tetragonal Ca4PbTe5 (I4/mmm, tetragonal) by DFT (PBEsol) (remark: without LO-TO splitting) -> top zone-centre optical mode 186 cm^-1
monoclinic NbAs2 (niobium diarsenide) (C2/m, monoclinic), (100)-plane biaxial strain: -3% by N12 (remark: without LO-TO splitting) -> top zone-centre optical mode 323 cm^-1 [expt.: unstrained NbAs2 (monoclinic, C2/m): highest zone-centre phonon 300 cm⁻¹ (single crystal, 10 K, polarized Raman scattering)]